DFT results

| compound | space group | case | theory | remark | cell volume per atom [Å³/atom] | experiment |
|---|---|---|---|---|---|---|
| CdSSeZn | Pmm2, no. 25 | (001) biaxial strain, ε = -3% | DFT (r2SCAN) | - | 23.4 | - |
| Ga₃In₂N₅ | C2, no. 5 | uniaxial strain ∥ [010]: -3% | GFN1-xTB (tight binding) | - | 14.3 | - |
| Mo₂NbSi₆ | C2/m, no. 12 | - | DFT (PBE) | - | 14.0 | - |
| Li2CdZnP2 | R3m | -4.5% uniaxial strain along [1-100] | PET-OMat-S (machine-learned potential) | - | 17.1 | - |
| S | P3₁21, no. 152 | (0001) biaxial strain, ε = +1.5% | PBE+D3 | - | 27.8 | unstrained S (Fddd): volume = 25.32 Å³/atom (diffraction) |
| spinel Mn2TiO4 | Fd-3m | - | DFT (PBEsol) | not the ground state | 11.3 | volume = 11.67 Å³/atom (diffraction) |
| Mg2YSbO2 | I4/mmm | at 4 GPa | PET-OMAD-S (machine-learned potential) | - | 15.6 | - |
| CoCu₂Pt | Cmmm, no. 65 | - | EAM (force field) | - | 11.9 | - |
| C₆GeSi₃ | Cm, no. 8 | (001) biaxial strain, ε = +1% | DFT (PBE) | - | 10.0 | - |
| GaSb | R-3m | at 2 GPa | DFT (r2SCAN) | - | 22.9 | - |
| CdHg₃Se₄ | P4̄3m, no. 215 | (001) biaxial strain, ε = -1.5% | DFT (LDA) | - | 27.8 | - |
| Cu₂STe | P3m1, no. 156 | - | PET-OMAD-S (machine-learned potential) | - | 20.2 | - |
| NiPtRu₂ | C2/m, no. 12 | - | MACE-MPA-0 (machine-learned potential) | - | 13.7 | - |
| 4H-CSi | P6₃mc, no. 186 | relaxed from P63mc | DFT (PBE) | - | 10.5 | CSi (R3m): volume = 10.36 Å³/atom (diffraction) |
| BaHgSb₂Sr | P3m1, no. 156 | - | DFT (PBEsol) | - | 34.5 | - |
| ClLaTe | P6₃mc, no. 186 | - | PBE+D3(BJ) | doubtful | 32.7 | - |
| Hf2ZrMoN4 | P-6m2 | P-6m2 order with 0% unlike pairs | PET-OMAD-S (machine-learned potential) | - | 11.4 | - |
| Ag₂Li₂NbO₁₂Ta₃ | R3, no. 146 | - | DFT (PBEsol) | - | 11.4 | - |
| KZn2BO3Cl2 | R32 | -0.8% biaxial strain in the (0001) plane | PET-OMat-S (machine-learned potential) | - | 21.5 | - |
| AlO₃Y | R32, no. 155 | - | SevenNet-l3i5+D3(BJ) (machine-learned potential) | - | 11.4 | AlO3Y (P63/mmc): volume = 12.34 Å³/atom (diffraction) |
| AlGaN₂ | P3m1, no. 156 | ordering with P3m1 symmetry, 33% of pairs unlike | PET-OMAD-S+D3(BJ) (machine-learned potential) | - | 10.7 | - |
| hcp Ni | - | - | EAM (force field) | - | 10.9 | Ni (Fm-3m): volume = 10.94 Å³/atom (diffraction) |
| CdS₆Zn₅ | R3m, no. 160 | uniaxial strain ∥ [0001]: -1% | MACE-MPA-0 (machine-learned potential) | - | 21.0 | - |
| GeSiO4 | Cmmm | +3% biaxial strain in the (001) plane | SevenNet-l3i5+D3(BJ) (machine-learned potential) | - | 9.0 | - |
| 2H-S₂Sn | P3̄m1, no. 164 | under 6 GPa | DFT (LDA) | - | 19.5 | - |
| AlLa₃O₆ | Cm, no. 8 | - | DFT (r2SCAN) | - | 14.5 | - |
| Cu | Fm3̄m, no. 225 | - | GFN1-xTB (tight binding) | - | 14.0 | volume = 11.81 Å³/atom (diffraction) |
| AlAsInSb | Pm, no. 6 | - | DFT (PBEsol) | - | 28.6 | - |
| Ge3Hf3N8 | P-6 | -2% biaxial strain in the (0001) plane | PET-OMat-S (machine-learned potential) | - | 14.5 | - |
| WSi3O8 | C2 | - | DFT (PBEsol) | - | 16.3 | - |
| Nb₂O₆PbSr | P4/mmm, no. 123 | (001) biaxial strain, ε = +3% | SevenNet-l3i5 (machine-learned potential) | - | 14.4 | - |
| CGe₂Si | P4̄m2, no. 115 | (100) biaxial strain, ε = +2% | PET-MAD-S 1.6 (machine-learned potential) | - | 16.8 | - |